We ran vdW-DF2 on LFP (LiFePO4) (Pnma, #62) and found that its Fe spin moment is 3.31 μ_B. When LiFePO4 (Pnma) is measured, the ordered moment is 4.09 μB (for Fe).
When B19 TiPd (Pmma, #51) is calculated with DFT-r2SCAN, the cell volume per atom is 15.5 Å^3/atom. Experiment gives TiPd (Pm-3m) a volume of 16.08 Å³/atom (diffraction).